DFT results

formula  symmetry  system  theory  remark  result  expt.
Pb4STe3  R-3m  -  HSE06  -  computed lowest direct band-gap energy E$_{dir}$ 1.083 eV  -
monoclinic ordered Ba$_2$AsCl$_{0.5}$Br$_{0.5}$  No. 10  -  r2SCAN  -  computed lowest direct band-gap energy E$_{dir}$ 1.405 eV  -
rhombohedral HgSiF$_6$  No. 148  -  DD-r²SCANH  -  computed lowest direct band-gap energy E$_{dir}$ 8.669 eV  -
orthorhombic Rb$_2$PtP$_2$  No. 63  -  HSE06  -  computed lowest direct band-gap energy E$_{dir}$ 1.739 eV  -
monoclinic MgSiO$_3$  No. 12  -  DD-RSH-CAM  -  computed lowest direct band-gap energy E$_{dir}$ 9.207 eV  MgSiO3 (enstatite, Pbca): band gap 8.8 eV (300 K, normal-incidence specular reflectance)
rhombohedral InGa$_2$B$_2$N$_5$  No. 160  at p = 1.5 GPa  mBEEF  -  computed lowest direct band-gap energy E$_{dir}$ 1.333 eV  -
trigonal BaCu$_2$S$_2$  No. 164  -  PBEsol  -  computed lowest direct band-gap energy E$_{dir}$ 0.846 eV  BaCu2S2 (α, Pnma): band gap 2.3 eV
α-CuGaO$_2$  -  +1% biaxial (10$\bar{1}$0) strain at constant perpendicular cell length  GW (G0W0 from PBEsol)  -  computed lowest direct band-gap energy E$_{dir}$ 2.922 eV  CuGaO2 (Pna21): optical gap 1.47 eV (at an unstated temperature, by diffuse reflectance, on a powder)
KAs4O6I  P6/mmm  -  HSE06  -  computed lowest direct band-gap energy E$_{dir}$ 4.134 eV  -
rhombohedral YSc$_2$AlN$_4$  No. 166  at p = 3 GPa  HSE06  -  computed lowest direct band-gap energy E$_{dir}$ 2.325 eV  -
tetragonal Sr$_2$InO$_3$Cl  No. 129  -  LC-ωPBE  -  computed lowest direct band-gap energy E$_{dir}$ 10.00 eV  -
monoclinic NaAlSe$_2$  No. 15  (001)-plane biaxial strain: -0.8%  GLLB-SC  -  computed lowest direct band-gap energy E$_{dir}$ 4.952 eV  -
chalcopyrite LiAlTe$_2$  -  -  HSE06  -  computed lowest direct band-gap energy E$_{dir}$ 3.133 eV  -
InGaS2  R3m  -3% biaxial strain in the (0001) plane, other dimensions held  HSE06+D3(BJ)  -  computed lowest direct band-gap energy E$_{dir}$ 2.594 eV  -
tetragonal GaB$_2$N$_2$P  No. 119  (001)-plane biaxial strain: -1.2%  HSE06@PBE  -  computed lowest direct band-gap energy E$_{dir}$ 1.847 eV  -
Pb2CdSnTe4  R3m  -1% uniaxial strain along [0001]  HSE06  -  computed lowest direct band-gap energy E$_{dir}$ 0.919 eV; strain-induced change in total energy 0.470 meV per atom; applied uniaxial stress (σ > 0 for tension) -0.420 GPa  -
rhombohedral RbAg$_2$YCl$_6$  No. 148  keeping the KAg$_2$YCl$_6$ lattice  GW (G0W0 from HSE06)  -  computed lowest direct band-gap energy E$_{dir}$ 5.976 eV  -
orthorhombic NaLi$_2$Zr$_3$Rh$_3$Sn$_3$  No. 44  at p = 6 GPa  HSE06  -  computed lowest direct band-gap energy E$_{dir}$ 1.881 eV  -
tetragonal Na$_2$GeN$_2$  No. 139  +1.5% biaxial (100) strain at constant perpendicular cell length  r2SCAN  -  computed lowest direct band-gap energy E$_{dir}$ 0.940 eV  -
rhombohedral Ba$_3$V$_2$O$_8$  No. 166  (0001)-plane biaxial strain: -0.5%  DD-r²SCANH  -  computed lowest direct band-gap energy E$_{dir}$ 6.840 eV  unstrained Ba3V2O8 (rhombohedral, R-3m): optical gap 4.0 eV (fundamental absorption boundary, optical absorption)
trigonal ordered In$_{0.375}$Ga$_{0.625}$Se$_{0.625}$S$_{0.375}$  No. 156  at p = 4 GPa  LDA  -  computed lowest direct band-gap energy E$_{dir}$ 0.660 eV  -
orthorhombic ordered In$_{0.5}$Al$_{0.5}$P$_{0.5}$Sb$_{0.5}$  No. 25  -  SCAN+rVV10  -  computed lowest direct band-gap energy E$_{dir}$ 0.500 eV  -
tetragonal CsIn$_4$Br$_5$  No. 87  keeping the CsIn$_4$I$_5$ lattice  HISS+SOC  -  computed lowest direct band-gap energy E$_{dir}$ 3.296 eV  -
2H-SiC  No. 186  -1.2% uniaxial deformation along [1$\bar{1}$00]  r2SCAN  -  computed lowest direct band-gap energy E$_{dir}$ 4.487 eV  unstrained SiC (3C, F-43m): smallest direct gap 6.0 eV (298 K)
triclinic BaCuAgGeS$_3$Se  No. 1  keeping the SrCuAgGeS$_3$Se lattice  DD-r²SCANH  -  computed lowest direct band-gap energy E$_{dir}$ 1.744 eV  -
trigonal In$_2$AlSb$_3$  No. 156  -  PBEsol  doubtful: the gap is so narrow that the bands may be crossed or inverted  computed lowest direct band-gap energy E$_{dir}$ 0.106 eV  -
cubic Sr$_2$AlVO$_6$  No. 225  keeping the Sr$_2$AlTaO$_6$ lattice  r2SCAN  -  computed lowest direct band-gap energy E$_{dir}$ 1.483 eV  -
tetragonal Ba$_2$InO$_3$Cl  No. 129  -  r2SCAN  -  computed lowest direct band-gap energy E$_{dir}$ 3.199 eV  -
orthorhombic CsH$_2$I  No. 59  (001)-plane biaxial strain: +1.6%  GW (G0W0 from LDA)  -  computed lowest direct band-gap energy E$_{dir}$ 6.583 eV  -
K2LaYO4  P2/m  +2.25% shear strain between [010] and [001]  BLYP  -  computed lowest direct band-gap energy E$_{dir}$ 3.707 eV  -
ordered RbGaSi0.5Ge0.5  P-6m2, no. 187  +1% (0001) biaxial strain  r2SCAN  -  computed lowest direct band-gap energy E$_{dir}$ 0.508 eV  -
monoclinic Sr$_2$InBiO$_6$  No. 12  -  PBEsol  -  computed lowest direct band-gap energy E$_{dir}$ 0.979 eV  -